Computed values

In the lab, Ni9Ba2B6 (R-3c) shows a volume of 12.41 Å³/atom (diffraction). At the DFT-r2SCAN level, Ni9Ba2B6 (R-3c, No. 167) shows a volume of 12.2 Å^3/atom. At the r2SCAN+rVV10 level, Ni2NbTeSe2 (P21/m, No. 11) shows a volume of 20.5 Å^3/atom.